Calculated properties

OS2SnTh [P4/nmm], compare: mixture / RPBE / band gap in RPBE 0.95 eV
BaGe4Pd4 [I422], compare: mixture / RPBE / band gap in RPBE 0.00 eV
CrAsO4 [I41md], compare: structure / RPBE / band gap in RPBE 0.00 eV
Ba2CsF9Li2Mg [P6_3/mmc], compare: mixture / RPBE / band gap in RPBE 6.82 eV
trirutile-type MgO6Ta2, compare: structure / RPBE / band gap in RPBE 2.89 eV; vs expt.: band gap = 4.28 eV (absorption edge in optical transmission)
Pt2Sc3 [R-3], compare: structure / RPBE / band gap in RPBE 0.00 eV
Ir5Th [P6/mmm], compare: mixture / RPBE / band gap in RPBE 0.00 eV; vs expt.: band gap = 0 eV (D2_d, a metal, no gap)
B7PRu8 [Amm2], compare: mixture / RPBE / band gap in RPBE 0.00 eV
Li4Pd [I4/m], compare: elements / RPBE / band gap in RPBE 0.00 eV
AuCl3Li2 [R-3m], compare: mixture / RPBE / band gap in RPBE 3.18 eV
Co2Ni7Ta [P4/nmm], compare: mixture / RPBE / band gap in RPBE 0.00 eV
CoNNi3 [Pm-3m], compare: elements / RPBE / band gap in RPBE 0.00 eV
Cd(OH)Cl·4H2O [P1], compare: mixture / RPBE / band gap in RPBE 3.19 eV
CsK2Sb [Fm-3m], compare: elements / RPBE / band gap in RPBE 0.73 eV; vs expt.: band gap = 1.0 eV (cubic, p-type photocathode)
B12Pa [Fm-3m], compare: mixture / RPBE / band gap in RPBE 0.00 eV
OSZr [R-3m], compare: structure / RPBE / band gap in RPBE 2.24 eV